DFT results

Calculations on an atomically thin sheet of Sb₄SSe₂Te₃ (space group Cm, monoclinic) (1L) with PET-OMat-S+D3(BJ) (machine-learned potential) yield a heat of formation of -0.12 eV atom⁻¹. With PBE, we obtain for HfZrTi₂Ge₄Si₄ (space group C2, monoclinic) a heat of formation of -0.46 eV atom⁻¹. Calculations on K₂NiAs₂ (space group Cmcm, orthorhombic) with LDA yield a heat of formation of -0.44 eV atom⁻¹. With PET-OMat-S (machine-learned potential), we obtain for ZnCd₄SSe₂Te₂ (space group Cm, monoclinic) a heat of formation of -0.55 eV atom⁻¹. With r2SCAN, we obtain for CdH₂ (space group Fm-3m, cubic) a heat of formation of 0.52 eV atom⁻¹. Calculations on Mn₃Sn (space group P6₃/mmc, hexagonal) with PBE (remark: doubtful: it includes the strain energy of another functional's geometry) yield a heat of formation of 0.14 eV atom⁻¹. Calculations on Cd₂HgS₂Se (space group P3m1, trigonal) with RPBE (remark: doubtful: it includes the strain energy of another functional's geometry) yield a heat of formation of -0.53 eV atom⁻¹. With rSCAN, we obtain for ordered AlP₀.₆As₀.₄ (space group Imm2, orthorhombic) (remark: doubtful: it includes the strain energy of another functional's geometry) a heat of formation of -0.71 eV atom⁻¹. Calculations on HfTi₂SnO₈ (space group Imm2, orthorhombic) with r2SCAN yield a heat of formation of -3.10 eV atom⁻¹. With SevenNet-l3i5 (machine-learned potential), we obtain for GaAlO₃ (space group R32, rhombohedral) a heat of formation of -2.41 eV atom⁻¹. With PBE+D3(BJ), we obtain for hexagonal lanthanum oxide (remark: doubtful: it includes the strain energy of another functional's geometry) a heat of formation of -3.47 eV atom⁻¹. As measured, La2O3 (P-3m1) has a formation enthalpy of -1793.7 kJ/mol, or -3.7181 eV/atom (A-type, 298 K). With r2SCAN, we obtain for PbHgS₂ (space group R3m, rhombohedral) (remark: doubtful: it includes the strain energy of another functional's geometry) a heat of formation of -0.35 eV atom⁻¹. Calculations on Cd₂AsCl (space group P3m1, trigonal) with PBE yield a heat of formation of -0.40 eV atom⁻¹. With PET-OMat-S (machine-learned potential), we obtain for ordered In₀.₂₅Ga₀.₇₅As (space group Amm2, orthorhombic) a heat of formation of -0.29 eV atom⁻¹. With PBEsol, we obtain for VMnO₃ (space group R32, rhombohedral) a heat of formation of -2.02 eV atom⁻¹. With SevenNet-l3i5 (machine-learned potential), we obtain for PtPd₃Ni₂Si₃ (space group Amm2, orthorhombic) a heat of formation of -0.68 eV atom⁻¹. Calculations on Mo₂ZrTi₂N₅ (space group C2/m, monoclinic) with r2SCAN yield a heat of formation of -1.27 eV atom⁻¹. With PBEsol, we obtain for Sn₂Pt₂S₃Se₃Te₂ (space group Pm, monoclinic) a heat of formation of -0.36 eV atom⁻¹. With PET-OMat-S (machine-learned potential), we obtain for SnPb₂CdZnSe₅ (space group Cm, monoclinic) a heat of formation of -0.48 eV atom⁻¹. With SevenNet-0 (machine-learned potential), we obtain for Sc3InGaN5 (space group Cm) a heat of formation of -1.14 eV atom⁻¹. Calculations on TiSi (titanium monosilicide) (space group Cmmm, orthorhombic) with PBEsol yield a heat of formation of -0.62 eV atom⁻¹. Measurements on TiSi (Pnma) find a formation enthalpy of -159 kJ/mol. With MACE-MPA-0 (machine-learned potential), we obtain for MoSiC₂ (space group P3m1, trigonal) a heat of formation of 0.15 eV atom⁻¹. Calculations on an atomically thin sheet of VSnS₂Se₂ (space group C2/m, monoclinic) (1L) with MACE-MPA-0 (machine-learned potential) (remark: doubtful: it includes the strain energy of another functional's geometry) yield a heat of formation of -0.46 eV atom⁻¹. Calculations on ordered W₀.₅Mo₀.₅O₃ (space group Imma, orthorhombic) with PBE (remark: doubtful: it includes the strain energy of another functional's geometry) yield a heat of formation of -2.01 eV atom⁻¹. Calculations on HfTiO4 (space group I-4m2) with rSCAN (remark: doubtful: it includes the strain energy of another functional's geometry) yield a heat of formation of -3.63 eV atom⁻¹. Experimentally, HfTiO4 (orthorhombic alpha-PbO2 type, disordered, Pbcn) has a formation enthalpy of -2034 kJ/mol (powder, 298 K, oxide-melt solution calorimetry with tabulated oxide enthalpies). Calculations on Pb₇S₆Se (space group C2/m, monoclinic) with PBEsol (remark: doubtful: it includes the strain energy of another functional's geometry) yield a heat of formation of -0.54 eV atom⁻¹. Calculations on Pb₄SnTe₄S (space group C2/m, monoclinic) with PBEsol yield a heat of formation of -0.38 eV atom⁻¹. Calculations on CuSnO2 (space group P4mm) with PBE+D3(BJ) yield a heat of formation of -0.82 eV atom⁻¹. With LDA, we obtain for Al₃PAsSb (space group P3m1, trigonal) a heat of formation of -0.37 eV atom⁻¹. Calculations on B₂NP (space group R3m, rhombohedral) with PBE (remark: doubtful: it includes the strain energy of another functional's geometry) yield a heat of formation of -0.28 eV atom⁻¹. Calculations on Re2N (space group P63/mmc) with revPBE (remark: doubtful: it includes the strain energy of another functional's geometry) yield a heat of formation of -0.01 eV atom⁻¹. When Re2N (phase not stated) is measured, the formation enthalpy is 1 kcal/mol, or 0.0145 eV/atom (298 K). Calculations on ordered FeSe₀.₅Te₀.₅ (space group Pmmn, orthorhombic) with MACE-MPA-0 (machine-learned potential) yield a heat of formation of -0.01 eV atom⁻¹.